| Formula | Symmetry | Theory | Mean atomic volume [Å³/atom] | observed |
|---|---|---|---|---|
| GaAl3N4 | Cm | CHGNet 0.3.0 (machine-learned potential) | 10.9 | - |
| BiAlO3 | R3m | PBE | 11.5 | - |
| TiTaCN | R3m | PBEsol | 10.2 | - |
| CdZn2Se3 | P63mc | r²SCAN | 24.7 | - |
| tetragonal GdYN₂ | P4/mmm, tetragonal | PBEsol | 14.6 | - |
| Sn | Cmce | MACE-MPA-0 (machine-learned potential) | 27.7 | Sn (I41/amd): volume 27.05 Å³/atom (diffraction) |
| orthorhombic HfTaMoNb₂C₅ | Imm2, orthorhombic | PW91 | 11.4 | - |
| tetragonal HfZr₂SnO₈ | P4̄2m, tetragonal | SevenNet-0 (machine-learned potential) | 11.6 | - |
| CsCl-type TaMo | - | MACE-MPA-0 (machine-learned potential) | 16.9 | - |
| tetragonal Ru₂Fe₄Co₅Ni | I4/mmm, tetragonal | PET-OMat-S (machine-learned potential) | 11.6 | - |
| wurtzite GaSb | P63mc | LDA | 27.6 | - |
| monoclinic ordered Ge₀.₈Si₀.₂ | C2/m, monoclinic | PBE | 23.2 | - |
| MgZn3O4 | Amm2 | PBEsol | 12.3 | - |
| monoclinic CdZnMo₂O₈ | P2, monoclinic | LDA | 11.2 | - |
| triclinic Si₅C₇ | P1, triclinic | PET-MAD-S 1.6 (machine-learned potential) | 9.3 | - |
| tetragonal ordered K₀.₅Na₀.₅Au | P4/mmm, tetragonal | PBE | 26.9 | - |